First-principles data

1. LiNbO3-type FeInO3 [R3c]: r²SCAN+U maximum on-site magnetic moment 3.93 Bohr magnetons, net magnetization 0.00 T, energy gain of the FM state over the most stable alternative spin configuration -162 meV per magnetic atom
2. Fe4Ge3 [P-3m1]: r²SCAN (remark: the magnetic order is undecided) maximum on-site magnetic moment 2.58 Bohr magnetons, net magnetization 0.58 T, spin polarization ratio at the Fermi energy (absolute value) 9 %, energy gain of the FM state over the most stable alternative spin configuration -7 meV per magnetic atom
3. Cu5O4F [P1]: r²SCAN maximum on-site magnetic moment 0.61 Bohr magnetons, energy gain of the FM state over the most stable alternative spin configuration -46 meV per magnetic atom
4. FeCoCu2Be3 [I4mm]: r²SCAN (remark: the magnetic order is undecided) maximum on-site magnetic moment 2.71 Bohr magnetons, net magnetization 0.72 T, spin polarization ratio at the Fermi energy (absolute value) 25 %, energy gain of the FM state over the most stable alternative spin configuration 0.7 meV per magnetic atom
5. MgNiZrO4 [P2]: r²SCAN+U (remark: the magnetic order is undecided) maximum on-site magnetic moment 1.66 Bohr magnetons, net magnetization 0.06 T, energy gain of the FM state over the most stable alternative spin configuration -101 meV per magnetic atom
6. CaMnFeThO6 [P2_1]: r²SCAN maximum on-site magnetic moment 3.78 Bohr magnetons, net magnetization 0.00 T, energy gain of the FM state over the most stable alternative spin configuration -112.2 meV per magnetic atom
7. CuMo2F8 [P2/m]: r²SCAN+U maximum on-site magnetic moment 1.72 Bohr magnetons, net magnetization 0.37 T
8. Mn3Co6Ge2P [Cmcm]: r²SCAN maximum on-site magnetic moment 3.31 Bohr magnetons, net magnetization 1.36 T, spin polarization ratio at the Fermi energy (absolute value) 80 %, energy gain of the FM state over the most stable alternative spin configuration 81 meV per magnetic atom
9. Rb13Fe17O32 [P1]: r²SCAN+U maximum on-site magnetic moment 3.86 Bohr magnetons, net magnetization 0.06 T, energy gain of the FM state over the most stable alternative spin configuration -331.4 meV per magnetic atom
10. FeCoAg2 [P4/nmm]: r²SCAN (remark: the magnetic order is undecided) maximum on-site magnetic moment 3.09 Bohr magnetons, net magnetization 0.96 T, spin polarization ratio at the Fermi energy (absolute value) 14 %, energy gain of the FM state over the most stable alternative spin configuration 0.0 meV per magnetic atom
11. W3CrPt8 [Fmmm]: r²SCAN maximum on-site magnetic moment 2.89 Bohr magnetons, net magnetization 0.00 T, spin polarization ratio at the Fermi energy (absolute value) 0.00 %, energy gain of the FM state over the most stable alternative spin configuration -95 meV per magnetic atom
12. TaFe2Rh [F-43m]: r²SCAN maximum on-site magnetic moment 3.26 Bohr magnetons, net magnetization 1.16 T, spin polarization ratio at the Fermi energy (absolute value) 0.00 %, energy gain of the FM state over the most stable alternative spin configuration 134 meV per magnetic atom
13. WMoO5 [P21/c]: r²SCAN+rVV10 maximum on-site magnetic moment 0.83 Bohr magnetons, net magnetization 0.00 T, spin polarization ratio at the Fermi energy (absolute value) 0.00 %, energy gain of the FM state over the most stable alternative spin configuration -49 meV per magnetic atom
14. FeSn2Ge [P-3m1]: r²SCAN (remark: the magnetic order is undecided) maximum on-site magnetic moment 2.29 Bohr magnetons, net magnetization 0.00 T, spin polarization ratio at the Fermi energy (absolute value) 0.00 %, energy gain of the FM state over the most stable alternative spin configuration -13 meV per magnetic atom
15. Sr2CrOsO6 [I4/m]: r²SCAN+U maximum on-site magnetic moment 2.28 Bohr magnetons, net magnetization 0.00 T, energy gain of the FM state over the most stable alternative spin configuration -232.2 meV per magnetic atom; vs expt.: Sr2CrOsO6 (R-3): ordered moment 2.03 μB (for Cr, 2 K, neutron powder diffraction), saturation moment per atom 0.022 μB (polycrystal, 4.5 K, vibrating-sample magnetometry up to 35 T)
16. Hf2Ni5N [Cmcm]: r²SCAN (remark: the magnetic order is undecided) maximum on-site magnetic moment 0.57 Bohr magnetons, net magnetization 0.13 T, spin polarization ratio at the Fermi energy (absolute value) 33 %, energy gain of the FM state over the most stable alternative spin configuration 0.0 meV per magnetic atom
17. Cu3V2O8 (copper(II) orthovanadate) [R-3m]: r²SCAN+U maximum on-site magnetic moment 0.71 Bohr magnetons, net magnetization 0.00 T, energy gain of the FM state over the most stable alternative spin configuration -9 meV per magnetic atom
18. LiPb4MnTa5S11 [R3m]: r²SCAN+rVV10 (remark: the magnetic order is undecided) maximum on-site magnetic moment 3.99 Bohr magnetons, net magnetization 0.00 T, spin polarization ratio at the Fermi energy (absolute value) 0.00 %
19. CuIrO3 [Cmmm]: r²SCAN (remark: the magnetic order is undecided) maximum on-site magnetic moment 0.29 Bohr magnetons, net magnetization 0.07 T, spin polarization ratio at the Fermi energy (absolute value) 30 %
20. Co16Ni8Au3 [P-3m1]: r²SCAN (remark: the magnetic order is undecided) maximum on-site magnetic moment 1.99 Bohr magnetons, net magnetization 1.32 T, spin polarization ratio at the Fermi energy (absolute value) 70 %, energy gain of the FM state over the most stable alternative spin configuration 0.0 meV per magnetic atom
21. Ni2Pd6Te [Immm]: r²SCAN maximum on-site magnetic moment 1.08 Bohr magnetons, net magnetization 0.22 T, spin polarization ratio at the Fermi energy (absolute value) 42 %, energy gain of the FM state over the most stable alternative spin configuration 19.6 meV per magnetic atom
22. VSeS [P6_3mc]: r²SCAN+rVV10 (remark: the magnetic order is undecided) maximum on-site magnetic moment 0.95 Bohr magnetons, net magnetization 0.00 T, energy gain of the FM state over the most stable alternative spin configuration -1 meV per magnetic atom
23. ZrMo2O7 [P2_1/c]: r²SCAN+rVV10 (remark: the magnetic order is undecided) maximum on-site magnetic moment 0.18 Bohr magnetons, net magnetization 0.01 T, spin polarization ratio at the Fermi energy (absolute value) 19 %, energy gain of the FM state over the most stable alternative spin configuration 1 meV per magnetic atom
24. Ti5Cu8Zn3 [Pm-3m]: r²SCAN maximum on-site magnetic moment 1.02 Bohr magnetons, net magnetization 0.18 T, spin polarization ratio at the Fermi energy (absolute value) 8 %, energy gain of the FM state over the most stable alternative spin configuration 44 meV per magnetic atom
25. Y2MoN3 [Cmcm]: r²SCAN maximum on-site magnetic moment 1.35 Bohr magnetons, net magnetization 0.00 T, energy gain of the FM state over the most stable alternative spin configuration -256 meV per magnetic atom
26. Sr2CoPdO4 [Pm]: r²SCAN+U maximum on-site magnetic moment 2.45 Bohr magnetons, net magnetization 0.00 T, energy gain of the FM state over the most stable alternative spin configuration -75 meV per magnetic atom
27. ScMoO2 [P-1]: r²SCAN maximum on-site magnetic moment 0.68 Bohr magnetons, net magnetization 0.00 T, spin polarization ratio at the Fermi energy (absolute value) 0.00 %
28. Fe2Ni2Ir [Pmmm]: r²SCAN maximum on-site magnetic moment 3.22 Bohr magnetons, net magnetization 0.95 T, spin polarization ratio at the Fermi energy (absolute value) 34 %, energy gain of the FM state over the most stable alternative spin configuration -57 meV per magnetic atom
29. TlFeO(CO3) [P-62m]: r²SCAN+U maximum on-site magnetic moment 3.78 Bohr magnetons, net magnetization 0.00 T, energy gain of the FM state over the most stable alternative spin configuration -155 meV per magnetic atom
30. Cr2SiO4 (chromium(II) orthosilicate) [Fddd]: HSE maximum on-site magnetic moment 3.01 Bohr magnetons, net magnetization 0.00 T, energy gain of the FM state over the most stable alternative spin configuration -136 meV per magnetic atom
31. Cu3IrO5 [P63/mmc]: r²SCAN (remark: the magnetic order is undecided) maximum on-site magnetic moment 0.20 Bohr magnetons, net magnetization 0.13 T, spin polarization ratio at the Fermi energy (absolute value) 41 %, energy gain of the FM state over the most stable alternative spin configuration 1 meV per magnetic atom
32. InNbTe3 [P4/nmm]: r²SCAN+rVV10 (remark: the magnetic order is undecided) maximum on-site magnetic moment 0.41 Bohr magnetons, net magnetization 0.00 T, spin polarization ratio at the Fermi energy (absolute value) 0.00 %, energy gain of the FM state over the most stable alternative spin configuration -3 meV per magnetic atom